DFT results

formula  symmetry  case  measured  functional  remark  result
CsTiBr4  Cmcm  bands: r2scan  -  r2SCAN  -  frontier d-band width W 0.94 eV; dominant hopping parameter t for the frontier d bands 0.121 eV; frontier d-level spread 0.20 eV
TiSbI<sub>3</sub>Cl<sub>4</sub>  R-3  -  -  r²SCAN+D4  -  cell volume per atom 37 Å^3/atom
ScZrAl<sub>2</sub>  Amm2  -  -  r2SCAN  -  cell volume per atom 20 Å^3/atom
TlPbO<sub>2</sub>Cl  P2<sub>1</sub>/m  -  -  HSE06  -  cell volume per atom 24 Å^3/atom
CrNiAs  P-62m  no spin  CrNiAs (P-62m): volume 13.09 Å³/atom (diffraction)  r2SCAN  -  cell volume per atom 12 Å^3/atom
AuS<sub>2</sub>I  P-1  -  -  r²SCAN+D4  -  formation enthalpy 0.0 eV atom⁻¹
P<sub>4</sub>Se<sub>4</sub>  C2/c  -  -  r²SCAN+D4  -  cell volume per atom 26 Å^3/atom
Pr<sub>8</sub>Si<sub>4</sub>O<sub>17</sub>N<sub>2</sub>  P1  -  -  r2SCAN  4f moments left out  total magnetic moment per atom 0.0 μB/atom
CsAgTe  P63/mmc  -  -  the RPA on the volume (on PBEsol's orbitals)  -  V<sub>RPA</sub> 36.59 Å^3/atom
MgTiS<sub>2</sub>Cl<sub>2</sub>  P-3m1  -  -  r²SCAN+rVV10  -  formation enthalpy -1.9 eV atom⁻¹
YNiIn<sub>2</sub>  Cmcm  -  volume 20.52 Å³/atom (diffraction)  r²SCAN+rVV10  -  cell volume per atom 20 Å^3/atom
AgAl<sub>5</sub>Se<sub>8</sub>  Cm  -  -  HSEsol  -  calculated E<sub>g</sub>^dir 2.16 eV; density 3.98 g/cm^3; signed distance to the hull of all other phases (positive above) 66 meV/atom